Calculated properties

Compound, Symmetry, System, measured, Functional, Remark, Result
O₄SiTi, Pnc2, -, -, HSE06, -, calculated minimum direct energy gap 4.442 eV
lithium platinum oxide Li₂PtO₃, C2/m, -, band gap = 2.3 eV (UV-visible reflectance), HSE06, -, calculated band gap 3.72 eV
AlAsGaN, Pmn2₁, -, -, optB88-vdW, -, calculated band gap 0.00 eV
intermetallic TiRuAl₂, F4̄3m, -, -, SCAN, -, calculated minimum direct energy gap 0.492 eV
β-cristobalite O₂Si, I4̄2d, "biaxial ε∥ = +4.5%, (110) plane", -, r²SCAN+D3(BJ), -, E(ε) − E(0) 16.56 meV per atom; average in-plane stress (tensile positive) 3.941 GPa
In₂O₇Si₂, C2/m, "+2% [001] uniaxial strain, lateral dimensions fixed", -, optB86b-vdW, -, E(ε) − E(0) 3.009 meV per atom; uniaxial stress σ (positive in tension) 4.370 GPa
La2H2ClI3, P3m1, -, -, HSE06+D3, -, calculated minimum direct energy gap 4.300 eV
sodium calcium phosphide NaCaP, P4/nmm, -, -, PBEsol+SOC, -, electron effective mass m* 0.24 m_e
Cd₄SeTe₃, Amm2, -, -, PBEsol, -, formation energy from the elements -0.42 eV/atom
barium lanthanum bismuth oxide Ba₂LaBiO₆, R3̄, -, -, MACE-MPA-0 (machine-learned potential), doubtful: the cell is unstable against strain in DFT, single-crystal elastic constant C44 38.41 GPa; Poisson's ratio (Voigt–Reuss–Hill average) 0.331; polycrystalline longitudinal sound velocity 4.796 km/s; aggregate shear-wave velocity VS 2.409 km/s; ΘD (elastic) 309.2 K
strontium copper oxide SrCu₃O₄, Cmmm, -, -, PBEsol+U, -, magnetization M 0.29 μB per atom
intermetallic MgAg₃, I4/mmm, -, -, LDA, -, electronic DOS in a window of about ±0.2 eV centered on the Fermi energy 0.276 states/eV per atom; mean Fermi velocity ⟨vF⟩ 12.82 10⁵ m/s; directionally averaged bare plasma frequency 8.651 eV; basal-plane Drude plasma energy ħω_p 8.533 eV; unscreened plasma frequency along c 8.884 eV; directionally averaged resistivity–mean free path product 8.906 10⁻¹⁶ Ω m²